[PET-MAD, harmonic, on a structure that the potential relaxed and DFT didn't] rock-salt potassium iodide (remark: without LO-TO splitting): highest zone-center phonon = 102 cm-1 [experimental value: KI (Fm-3m): highest zone-centre phonon = 101 cm⁻¹ (film, far-infrared transmission)]
[optB86b-vdW] PtAs2 (Pa-3): volume = 18.2 Å³/atom [experimental value: volume = 17.70 Å³/atom (diffraction)]
[AM05] TiMn₂ Laves phase: lattice constant a = 4.669 Å, lattice constant c = 7.723 Å [experimental value: a = 4.82 Å (hP12)]
[HSE06] NdVO4 (I41/amd): highest phonon at Γ with LO-TO splitting = 977 cm⁻¹